Calculated properties

Hg₄SSe₂Te (R3m) (-0.75% (10-10) biaxial strain) was studied in r2SCAN, where its lattice constant a equals 4.423 Å, its lattice constant c equals 42.87 Å, its density equals 7.747 g/cm³, its mean distance to the nearest neighbour equals 2.652 Å, its longest distance from Te to its first shell of neighbours equals 2.826 Å and its strain normal to the (10-10) plane equals 0.913 %.
Within r2SCAN, Zr₆FeGaSn (P-6) (-3% (0001) biaxial strain) is found to have a lattice constant a of 7.708 Å, a lattice constant c of 3.533 Å, a density of 7.231 g/cm³, a mean distance to the nearest neighbour of 2.755 Å, a shortest distance from Sn to its first shell of neighbours of 2.997 Å and a longest distance from Sn to its first shell of neighbours of 3.533 Å.
Within r2SCAN, TiRuO₃ (R3c) is found to have a lattice constant a of 4.880 Å, a lattice constant c of 14.94 Å, a density of 6.367 g/cm³ and a mean distance to the nearest neighbour of 1.962 Å.
Within r2SCAN, HfSn₂SiO₈ (Immm) is found to have a lattice constant a of 6.156 Å, a lattice constant b of 6.532 Å, a lattice constant c of 6.636 Å, a density of 7.118 g/cm³ and a mean distance to the nearest neighbour of 1.907 Å.
Within PBEsol, a two-dimensional crystal of SnHgSe₂ is found to have a lattice constant a of 4.216 Å, a mean distance to the nearest neighbour of 2.671 Å and a height between the outermost atoms of 5.016 Å.
Within PBEsol, UCr₄C₄ (I4/m) is found to have a lattice constant a of 7.864 Å, a lattice constant c of 2.971 Å, a density of 8.931 g/cm³ and a mean distance to the nearest neighbour of 1.982 Å. As measured, it has a = 7.936, c = 3.075 Å (X-ray diffraction).
Within r2SCAN, MgYPd (P-62m) is found to have a lattice constant a of 7.431 Å, a lattice constant c of 4.071 Å, a density of 5.620 g/cm³, a mean distance to the nearest neighbour of 2.858 Å and a shortest distance from Pd to another atom of 2.723 Å.
Within PBEsol, In₄GaP₄As (I-4m2) is found to have a lattice constant a of 4.119 Å, a lattice constant c of 29.22 Å, a density of 4.874 g/cm³ and a mean distance to the nearest neighbour of 2.507 Å.